Computed values

r2SCAN+rVV10 gives K3VTe4 (space group I-43m) a volume per atom of 36.6 Å3/atom.
r2SCAN meta-GGA gives Ir1 Rh1 Si2 Zn4 (space group P-6m2) a G of 69.0 GPa, a modulus of elasticity of 181 GPa, a Poisson coefficient of 0.31, a density of 8.74 g/cm³, an inverse volume compressibility of 155 GPa and a universal elastic anisotropy index of 0.57.
r2SCAN meta-GGA predicts that VNi2Pd6 (space group C2/m) has a volume per atom of 13.8 Å3/atom.
r2SCAN meta-GGA gives ThSi2-type barium digermanide an imaginary part of the interband dielectric function at 3 eV of 12 and an imaginary part of the interband dielectric function at 5 eV of 7.4.
r2SCAN meta-GGA predicts that Au2 Hg3 Sc3 (space group P-62m) has a Sc-site Vzz of 2.93 ×10²¹ V/m², a scandium electric field gradient (EFG) asymmetry parameter of 0.75, an absolute value of the nuclear quadrupole coupling constant of scandium of 15.6 MHz and a maximum scandium nuclear quadrupole resonance (NQR) frequency of 3.15 MHz.
r2SCAN meta-GGA predicts that Fe1 Ni4 Y1 (space group Cmmm) has an absorption cross section per unit volume of a small sphere in water from 400 to 700 nm of 15 μm²/μm³ and an absorption cross section per unit volume of a small sphere in water from 700 to 1350 nm of 4.1 μm²/μm³.
HSE06 hybrid DFT predicts that Hf2 Mn1 S4 (space group C2/m) has a calculated electronic band gap of 0.00 eV.
r2SCAN+U+rVV10 predicts that Mn3PdO8 (space group R-3m) has a mean Mn spin magnetic moment including the spin polarization it induces of 3 Bohr magnetons.
r2SCAN meta-GGA gives Cu1 In2 Rh3 (space group P4/mmm) an absolute value of the nuclear quadrupole coupling constant of indium of 21.0 MHz and a maximum indium nuclear quadrupole resonance (NQR) frequency of 3.50 MHz.
HSE06 hybrid DFT gives ordered Ga0.25Al0.75N (space group Pm) a calculated direct gap Eg^dir of 4.93 eV and a calculated band gap including spin-orbit coupling of 4.92 eV. Experiment gives Ga0.25Al0.75N (alloy, wurtzite, P63mc) a band gap of 5.25 eV (film, 300 K, deep-UV photoluminescence).
r2SCAN meta-GGA gives ordered HfRhSb0.5As0.5 (space group Pm) a NN Hf–Rh separation of 2.59 Å, a NN Rh–As separation of 2.61 Å and a NN Rh–Sb separation of 2.67 Å.
r2SCAN+rVV10 predicts that ZrHTeI (space group R3m) has an elastic stiffness C11 of 123 GPa, an elastic stiffness C12 of 33.1 GPa, an elastic stiffness C13 of 9.0 GPa, an elastic stiffness C33 of 40.5 GPa, an elastic stiffness C44 of 10.5 GPa and an elastic stiffness C14 of 1.9 GPa.